At the DFT-PBEsol level, tungsten digermanide (I4/mmm) (under biaxial strain of -0.5% in the (100) plane) shows a computed band gap of 0.00 eV.

At the rev-vdW-DF2 level, WMoSeTe2S (P3m1) (+1.5% biaxial strain in the (0001) plane, other dimensions held) shows a hole eff. mass (directional harmonic avg.) of 0.994 mₑ, a strain-induced change in total energy of 5.725 meV atom⁻¹ and a mean in-plane stress σ∥ (positive = tensile) of 2.820 GPa.

At the DFT-PBE level, c-hafnium oxide shows a computed lowest direct band-gap energy E_dir of 3.822 eV. In the lab, HfO2 (monoclinic, P21/c) shows a smallest direct gap of 5.61 eV (powder, 300 K, diffuse reflectance).

According to GW (G0W0@PBE), 2H-molybdenum ditelluride (P63/mmc) (+2% (0001) biaxial strain, out-of-plane dimension fixed) has a computed lowest direct band-gap energy E_dir of 1.165 eV. As measured, unstrained MoTe2 (P63/mmc) has a smallest direct gap of 1.06 eV (spectroscopic ellipsometry).

According to SevenNet-l3i5+D3(BJ) (machine-learned potential), MgSnO2 (I4mm) has a formation enthalpy of -1.85 eV atom⁻¹.

According to DFT-PBE, Zr3S4 (Cmmm) (+3% biaxial strain in the (100) plane) has an electronic DOS in a window of about ±0.2 eV centered on the Fermi energy of 0.494 states/eV per atom and a mean in-plane stress σ∥ (positive = tensile) of 4.429 GPa.

At the DFT-PBEsol level, TaVSe5 (I4mm) (at 0.5 GPa) shows a change in cell volume of -1.098 %.

At the DFT-PBE level, tetragonal strontium zirconate (I4/mcm) (under uniaxial strain of +0.8% in the [001] direction) shows an average transverse strain of -0.220 %.

At the BLYP level, RbHg2AsSe (I-4m2) shows an average volume per atom of 38.9 A^3/atom.

At the vdW-DF-cx level, AgSbCl4 (C2/m) (+3% biaxial strain in the (100) plane, other dimensions held) (remark: doubtful) shows a hole eff. mass (directional harmonic avg.) of 2.297 mₑ.

According to PET-MAD-S 1.6 (machine-learned potential), In3AlB2P6 (Cm) (remark: without LO-TO splitting) has a highest phonon wavenumber at q = 0 (without LO–TO splitting) of 661 cm^-1.

At the DFT-PBEsol level, TiNb3O8 (P2/m) shows a formation enthalpy of -2.78 eV atom⁻¹.

At the DFT-r2SCAN level, TiMoCN (P3m1) (under uniaxial strain of -1% in the [1-100] direction) shows a computed band gap of 0.00 eV.

At the PBE0 level, In2GaAlSb4 (P-4m2) (under uniaxial strain of +2% in the [001] direction) shows a computed band gap of 1.26 eV.

According to DFT-PBEsol, zirconia (Pbcn) has an a of 4.859 Å, a b-axis length of 5.827 Å, a unit cell dimension c of 16.07 Å, a ρ of 5.397 g cm⁻³, an average distance from each atom to its closest neighbor of 2.076 Å and a shortest Zr nearest-neighbour distance of 2.033 Å. As measured, ZrO2 (phase not stated) has a density of 5.8 g/cm³ (engineering ceramic).

At the DFT-PBE level, Al2PSb (R3m) shows an energy difference ΔE with respect to the P-4m2 ordered configuration of 14.81 meV atom⁻¹.

At the RPBE level, RhCo (Imma) (remark: doubtful: it includes the strain energy of another functional's geometry) shows a formation enthalpy of 0.07 eV atom⁻¹.

According to DFT-PBEsol, Mn3ZnF8 (P-42m) (+2.4% uniaxial strain along [001], other dimensions held) has a net magnetization of 0.42 μ_B/atom.

At the DFT-PBEsol level, Co2PCl (P3m1) shows a net magnetization of 0.50 μ_B/atom.

According to DFT-PBE, Sn2GeSiSe8 (Pmmm) has a formation enthalpy of -0.03 eV atom⁻¹.

At the DFT-r2SCAN level, ZrHf2TaSi8 (C222) shows a formation enthalpy of -0.47 eV atom⁻¹.

At the DFT-PBEsol level, MoO3 (Pm-3m) (remark: without LO-TO splitting) shows a highest phonon wavenumber at q = 0 (without LO–TO splitting) of 538 cm^-1. As measured, MoO3 (α, orthorhombic, Pnma) has a highest zone-centre phonon of 995 cm⁻¹ (powder, Raman-active modes only, Raman scattering).

At the vdW-DF-cx level, NaTaS3 (R3c) shows a softest optical mode frequency at q = 0 (negative if unstable) of -43.68 cm^-1.

According to PET-MAD-S 1.6 (machine-learned potential), a 2D slab of WNbS2Se2 has a formation enthalpy of -0.93 eV atom⁻¹.

At the r2SCAN+rVV10 level, Pd4GeSi3 (Pm) (remark: doubtful: it includes the strain energy of another functional's geometry) shows a formation enthalpy of -0.50 eV atom⁻¹.

At the PBE+D3 level, InB3N3P (P3m1) shows an electronic DOS in a window of about ±0.2 eV centered on the Fermi energy of 0.254 states/eV per atom.

According to revTPSS, CoCu (P-6m2) (remark: doubtful: it includes the strain energy of another functional's geometry) has a formation enthalpy of 0.14 eV atom⁻¹.

At the MACE-MPA-0+D3(BJ) (machine-learned potential) level, TiSnS2Se2 (P3m1) shows a bulk modulus of 33 GPa.

At the DFT-PBEsol level, Li2Cr3SeO8 (R-3m) (at the lattice parameters of Li2Cr3TeO8) (remark: doubtful) shows an electronic DOS in a window of about ±0.4 eV centered on the Fermi energy of 0.203 states/eV per atom and a spin polarization near EF of 99.91 %.

At the DFT-r2SCAN level, Ir2PtCoSi4 (Pm) (remark: doubtful: it includes the strain energy of another functional's geometry) shows a formation enthalpy of -0.66 eV atom⁻¹.

According to DFT-PBEsol, indium monosulfide (F-43m) has an electronic DOS in a window of about ±0.2 eV centered on the Fermi energy of 0.581 states/eV per atom and a mean carrier speed at the Fermi energy of 4.654 10⁵ m/s.

At the DFT-PBEsol level, tantalum disilicide (I4/mmm) (remark: without LO-TO splitting) shows a highest phonon wavenumber at q = 0 (without LO–TO splitting) of 350 cm^-1.